Ti3W3Al2C4 (P-3m1, No. 164); DFT (r2SCAN); lattice parameter a 3.018 angstrom; c lattice constant 18.70 angstrom; crystallographic density Dx 8.976 g cm⁻³; average nearest-neighbour interatomic distance 2.226 angstrom
CdHgSe2 (P3m1, No. 156), -1.5% strain applied along the [1-100] axis; DFT-PBE; lattice parameter a 4.372 angstrom; c lattice constant 7.223 angstrom; crystallographic density Dx 6.468 g cm⁻³; average nearest-neighbour interatomic distance 2.690 angstrom; shortest center-to-vertex distance in the Se coordination polyhedron 2.681 angstrom; d_max from Se to its first coordination shell 2.715 angstrom
Sn4Ge2Se3Te3 (P2/m, No. 10), P = 8 GPa; DFT (r2SCAN); lattice parameter a 7.130 angstrom; crystallographic density Dx 6.929 g cm⁻³; average nearest-neighbour interatomic distance 2.890 angstrom; shortest center-to-vertex distance in the Te coordination polyhedron 2.819 angstrom; d_max from Te to its first coordination shell 2.969 angstrom; ΔV/V0 -11.67 %
Al6N5As (R32, No. 155), P = 4.5 GPa; rev-vdW-DF2; lattice parameter a 5.643 angstrom; c lattice constant 16.72 angstrom; crystallographic density Dx 3.316 g cm⁻³; average nearest-neighbour interatomic distance 1.874 angstrom; mean distance between the Al site and its first-shell neighbors 1.843 angstrom
CdSbS2Br (C2/m, No. 12), -1.5% strain applied along the [100] axis; DFT (r2SCAN); lattice parameter a 12.87 angstrom; lattice constant b 3.955 angstrom; c lattice constant 9.858 angstrom; crystallographic density Dx 5.008 g cm⁻³; average nearest-neighbour interatomic distance 2.605 angstrom; shortest center-to-vertex distance in the S coordination polyhedron 2.484 angstrom [experiment: CdSbS2Br (C2/m): a = 12.938 Å (293.15 K, X-ray diffraction, on the paper's own axes)]
CdHgAsCl (P3m1, No. 156), P = 0.5 GPa; DFT-PBE; lattice parameter a 4.507 angstrom; c lattice constant 7.045 angstrom; crystallographic density Dx 5.674 g cm⁻³; average nearest-neighbour interatomic distance 2.630 angstrom; ⟨d⟩ from the As site to its 4 NNs 2.599 angstrom
BaCeNCl3 (Ima2), +3.6% biaxial strain in the (001) plane; DFT-PBE; lattice parameter a 6.447 angstrom; lattice constant b 7.083 angstrom; c lattice constant 14.84 angstrom; crystallographic density Dx 3.899 g cm⁻³; average nearest-neighbour interatomic distance 2.700 angstrom; shortest center-to-vertex distance in the N coordination polyhedron 2.099 angstrom
Hf4CN3 (Cmmm, No. 65), +3% equibiaxial strain in (100); DFT (r2SCAN); lattice parameter a 6.325 angstrom; lattice constant b 9.358 angstrom; c lattice constant 3.306 angstrom; crystallographic density Dx 13.04 g cm⁻³; average nearest-neighbour interatomic distance 2.285 angstrom; shortest center-to-vertex distance in the Hf coordination polyhedron 2.276 angstrom
Ba3HfTi2O9 (Pmm2, No. 25); DFT (r2SCAN); lattice parameter a 4.061 angstrom; lattice constant b 12.07 angstrom; c lattice constant 4.132 angstrom; crystallographic density Dx 6.806 g cm⁻³; average nearest-neighbour interatomic distance 2.124 angstrom; shortest center-to-vertex distance in the O coordination polyhedron 1.835 angstrom
Sc3GaO6 (R3), at 20 GPa; DFT-PBEsol; lattice parameter a 5.140 angstrom; c lattice constant 13.89 angstrom; crystallographic density Dx 4.710 g cm⁻³; average nearest-neighbour interatomic distance 1.932 angstrom; shortest center-to-vertex distance in the O coordination polyhedron 1.861 angstrom; d_max from O to its first coordination shell 2.251 angstrom
Tb3Ni2Bi2Sb (P63/mmc); DFT-PBE; lattice parameter a 4.431 angstrom; c lattice constant 22.98 angstrom
MgLa2Ni9 (R3m); DFT-PBE; lattice parameter a 4.999 angstrom; c lattice constant 24.19 angstrom
W2Mn3Si (P6_3/mmc, No. 194), ferromagnetically ordered; DFT-PBEsol; lattice parameter a 4.734 angstrom; c lattice constant 7.648 angstrom; crystallographic density Dx 12.54 g cm⁻³; average nearest-neighbour interatomic distance 2.456 angstrom
ScRh6C2S2 (Pm, No. 6); DFT-PBEsol; lattice parameter a 6.716 angstrom; lattice constant b 3.245 angstrom; c lattice constant 7.084 angstrom; crystallographic density Dx 8.687 g cm⁻³; average nearest-neighbour interatomic distance 2.095 angstrom; β (conventional cell) 111.7 °
RbDyPdO3 (Imm2, No. 44); DFT-PBEsol; lattice parameter a 3.517 angstrom; lattice constant b 3.986 angstrom; c lattice constant 12.41 angstrom; crystallographic density Dx 7.679 g cm⁻³; average nearest-neighbour interatomic distance 2.128 angstrom
SnSiGe2 (C2/m, No. 12), -2% equibiaxial strain in (001); DFT-PBE; lattice parameter a 13.60 angstrom; lattice constant b 4.078 angstrom; c lattice constant 7.306 angstrom; crystallographic density Dx 4.848 g cm⁻³; average nearest-neighbour interatomic distance 2.466 angstrom; shortest center-to-vertex distance in the Ge coordination polyhedron 2.410 angstrom